* Fe10Si (C2/m): MACE-MPA-0 (machine-learned potential) bulk elastic modulus 197 GPa
* FePd6Zn5 (C2/m): HSE06 average DOS within approximately ±0.4 eV of the Fermi level 0.196 states/eV per atom, DOS spin polarization near E_F -4.25 %, highest spin moment of any atom 3.560 μ_B
* Pb4GeSe5 (I4), (110)-oriented surface, thickness t = 13.4 Å: LDA calculated minimum vertical band gap 0.950 eV [expt.: bulk Pb4GeSe5 (alloy, Fm-3m): band gap = 0.35 eV (300 K)]
* NbSn2S6 (C2/m), nanosheet, 2-layer: HSE06+D3(BJ) calculated band gap 0.00 eV
* Sr4PbSe5 (I4/m), (100)-oriented surface, thickness t = 14.7 Å: BEEF-vdW ionization energy 4.58 eV
* ZrCo5 (F-43m), neutral missing Co atom (16-fold site), 24-atom host supercell, Co-rich regime: LDA (remark: doubtful: it includes the strain energy of another functional's geometry) E_f 2.10 eV
* InSb2Se3 (P-3m1): r2SCAN+D3(BJ) lattice parameter along the a axis 4.045 Å, unit-cell parameter c 23.26 Å
* La3Pt2NiIn3 (P-62m): PET-OMat-S (machine-learned potential) (remark: without LO-TO splitting) ω_max(Γ) 167 cm^-1
* Nb3TeCl7, neutral missing Cl atom (site 3 of 3) in a sheet, 33 atoms/cell: PBEsol (remark: doubtful) electron affinity (EA) 4.73 eV
* TiMo5IrAg (Pmm2), substitutional Cd on the Ag site, 1 out of 4: PBEsol substitutional energy -0.04 eV
* Y2Sc6AlGaN10 (C2): SevenNet-l3i5 (machine-learned potential) formation enthalpy -1.55 eV per atom
* Ga6P2AsSb3 (P1), neutral missing P atom (site 2 of 2), 24 atoms/cell: HSE06 calculated gap between the highest occupied and lowest unoccupied levels 0.000 eV
* Ti5Si3O (P63/mcm): r2SCAN lattice parameter along the a axis 7.407 Å, unit-cell parameter c 5.122 Å
* La2IrPd (P4/mmm), (110)-oriented surface, thickness t = 5.0 Å: HSE06 calculated band gap 0.00 eV
* Cs2SnZn2Te4 (C2/m), (010)-oriented surface, thickness t = 6.7 Å: r2SCAN surface formation energy 0.28 J/m^2
* SrZn4Si3 (P4/mmm), neutral Si-on-Zn antisite, 32-atom cell, from the pure elements: BEEF-vdW (remark: doubtful: it includes the strain energy of another functional's geometry) E_f 0.91 eV
* Ti (P6/mmm), (10-11) surface, 6.8 Å film: LDA (remark: doubtful: it includes the strain energy of another functional's geometry) surface formation energy 2.34 J/m^2 [expt.: Ti (phase not stated): mean surface energy = 1.69 J/m² (at the melting point)]
* hexagonal BaFeO3, substitutional Ge on the Fe site (site 1 of 2), 1 out of 6: HSE06 average DOS within approximately ±0.4 eV of the Fermi level 0.118 states/eV per atom, DOS spin polarization near E_F 87.24 %, net spin magnetization integrated over the cell 20 μ_B, highest spin moment of any atom 4.077 μ_B
* CaMgSc2Zn4 (R-3m), neutral missing Ca atom, 32-atom supercell, elemental reference states: r2SCAN E_f 1.21 eV
* PbSbO2I, film, in (110) orientation,, slab thickness of about 11 Å, surface indexed in the ordered cell: r2SCAN electron affinity (EA) 3.39 eV
* Rb2ZrBr6, (111) film, about 12 Å thick (on the ordered crystal's own axes): HISS calculated band gap 4.47 eV
* Cs5CuBi2 (R-3m): optB88-vdW calculated band gap 0.45 eV
* CrAlSe3 (Cmc21), neutral missing Al atom, 30 atoms/cell: HISS (remark: doubtful) calculated largest energy gap near the Fermi level 0.594 eV, calculated gap between the highest occupied and lowest unoccupied levels 0.594 eV, net spin magnetization integrated over the cell 15 μ_B, highest spin moment of any atom 3.187 μ_B
* BeCdSSe (P3m1), (11-20)-oriented surface, thickness t = 9.5 Å: HISS (remark: doubtful: it includes the strain energy of another functional's geometry) surface formation energy -0.01 J/m^2